Computed values

1. Fe3Al2Si4 (space group Cmcm, No. 63): r2SCAN-L cell parameter a 3.628 Å, unit cell dimension b 12.169 Å, unit-cell parameter c 10.032 Å [experiment: a = 3.669, b = 12.385, c = 10.147 Å (293 K, diffraction, on the paper's own axes)]
2. delta-TaN: r2SCAN+D4 cell parameter a 4.389 Å [experiment: a = 4.344 Å (NaCl type)]
3. beta-NaBH4 (space group P42/nmc, No. 137): SCAN cell parameter a 4.264 Å, unit-cell parameter c 5.762 Å [experiment: a = 4.332 Å (low-temperature tetragonal, below 190 K, X-ray diffraction)]
4. K3Ta2AsSe11 (space group Cc): revPBE cell parameter a 15.631 Å, unit cell dimension b 14.066 Å, unit-cell parameter c 10.414 Å, angle β between lattice vectors a and c 98.02 degrees
5. CrBr3 (space group R-3): r2SCAN+D3 (remark: D3 may have made this false) cell parameter a 6.331 Å, unit-cell parameter c 18.368 Å [experiment: a = 6.27, c = 18.269 Å (rhombohedral layered, 300 K, hexagonal setting, X-ray powder diffraction)]
6. tetragonal BaC2 (space group I4/mmm): B3LYP cell parameter a 4.443 Å, unit-cell parameter c 7.261 Å [experiment: a = 4.4, c = 7.04 Å (CaC2 type)]
7. Ti2Ag (space group I4/mmm, No. 139): rev-vdW-DF2 cell parameter a 2.915 Å, unit-cell parameter c 11.945 Å [experiment: a = 2.95 Å (MoSi2 type (C11b))]
8. stibiocolumbite (NbSbO4): r2SCAN+D3 cell parameter a 5.538 Å, unit cell dimension b 4.891 Å, unit-cell parameter c 11.862 Å [experiment: a = 5.557, b = 4.932, c = 11.795 Å (diffraction, on the paper's own axes)]
9. K3GdF6 (space group P21/c): PBE0 cell parameter a 6.392 Å, unit cell dimension b 6.643 Å, unit-cell parameter c 11.062 Å, angle β between lattice vectors a and c 124.09 degrees [experiment: a = 6.376, b = 6.592 Å (single crystal, single-crystal X-ray diffraction, on the paper's own axes)]
10. ZrS3 (space group P21/m, No. 11): LAK cell parameter a 5.250 Å, unit cell dimension b 3.689 Å, unit-cell parameter c 9.231 Å, angle β between lattice vectors a and c 97.15 degrees [experiment: a = 5.111, b = 3.618, c = 8.973 Å (powder XRD at room temperature, on the paper's own axes)]
11. SrGa2O4 (space group P21/c, No. 14): HSE cell parameter a 8.406 Å, unit cell dimension b 9.019 Å, unit-cell parameter c 10.718 Å, angle β between lattice vectors a and c 94.13 degrees
12. orthorhombic LaGaO3 (space group Pnma): r²SCAN cell parameter a 5.507 Å, unit cell dimension b 7.794 Å, unit-cell parameter c 5.532 Å [experiment: a = 5.486, b = 7.764, c = 5.514 Å (diffraction, on the paper's own axes)]
13. wurtzite-stannite Cu2CdGeS4: r2SCAN+rVV10 cell parameter a 7.665 Å, unit cell dimension b 6.502 Å, unit-cell parameter c 6.271 Å [experiment: a = 7.705 Å (powder X-ray diffraction, on the paper's own axes)]
14. NdIr2 (space group Fd-3m): vdW-DF3-opt2 cell parameter a 7.640 Å [experiment: a = 7.605 Å (C15 Cu2Mg type)]
15. chalcopyrite MnGeAs2: B3LYP cell parameter a 5.933 Å, unit-cell parameter c 11.341 Å
16. BaIn2O4 (space group P21/c, No. 14): rev-vdW-DF2 cell parameter a 10.450 Å, unit cell dimension b 5.875 Å, unit-cell parameter c 14.517 Å, angle β between lattice vectors a and c 109.86 degrees
17. strontiofluorite (SrF2): HSE06+D3 cell parameter a 5.756 Å [experiment: a = 5.8 Å (fluorite type)]
18. BiMnO3 (space group C2/c): vdW-DF-cx cell parameter a 9.510 Å, unit cell dimension b 5.507 Å, unit-cell parameter c 9.644 Å, angle β between lattice vectors a and c 108.58 degrees [experiment: a = 9.541, b = 5.613, c = 9.863 Å (polycrystal, 300 K, neutron powder diffraction, on the paper's own axes)]
19. Tl3PS4 (space group Pnma, No. 62): PBE0 cell parameter a 9.029 Å, unit cell dimension b 11.122 Å, unit-cell parameter c 9.196 Å [experiment: a = 8.733, b = 10.849, c = 8.959 Å (diffraction, on the paper's own axes)]
20. LaIn3 (space group Pm-3m, No. 221): HSE cell parameter a 4.767 Å [experiment: a = 4.739 Å]
21. rhombohedral CsGeBr3 (space group R3m): vdW-DF2 cell parameter a 8.108 Å, unit-cell parameter c 10.339 Å [experiment: a = 7.899, c = 9.998 Å (powder X-ray diffraction)]
22. PrFe4P12 (space group Im-3, No. 204): revTPSS cell parameter a 7.743 Å [experiment: a = 7.813 Å (diffraction)]
23. K2WO4 (space group C2/m, No. 12): LAK cell parameter a 12.321 Å, unit cell dimension b 6.049 Å, unit-cell parameter c 7.508 Å, angle β between lattice vectors a and c 115.80 degrees [experiment: a = 12.39, b = 6.105, c = 7.56 Å (crystal structure determination, on the paper's own axes)]
24. Sm2Ti2O5S2 (space group I4/mmm, No. 139): r²SCAN cell parameter a 3.819 Å, unit-cell parameter c 23.131 Å [experiment: a = 3.819, c = 22.964 Å (diffraction)]
25. Pd2Al (space group Pnma, No. 62): r²SCAN cell parameter a 5.424 Å, unit cell dimension b 4.071 Å, unit-cell parameter c 7.794 Å
26. InF3 (space group R-3c, No. 167): HSEsol cell parameter a 5.520 Å, unit-cell parameter c 14.280 Å [experiment: a = 5.419, c = 14.43 Å (VF3 type)]
27. calcite-type CdCO3: vdW-DF3-opt2 cell parameter a 4.971 Å, unit-cell parameter c 16.148 Å [experiment: a = 4.93, c = 16.27 Å (G0_2 (calcite type))]
28. rock-salt EuS (space group Fm-3m): r²SCAN cell parameter a 5.861 Å [experiment: a = 5.97 Å]
29. BaSO4 (space group Pnma, No. 62): revTPSS cell parameter a 8.938 Å, unit cell dimension b 5.457 Å, unit-cell parameter c 7.198 Å [experiment: a = 8.872, b = 5.452, c = 7.149 Å (powder XRD at ambient conditions, on the paper's own axes)]
30. parascandolaite (KMgF3): BEEF-vdW cell parameter a 4.098 Å [experiment: a = 4 Å (perovskite)]
31. TmPt3 (space group Pm-3m, No. 221): BLYP cell parameter a 4.171 Å [experiment: a = 4.042 Å (ordered Cu3Au type)]
32. cubic Laves phase HfCo2: optB86b-vdW cell parameter a 6.816 Å [experiment: a = 6.908 Å (MgCu2 type)]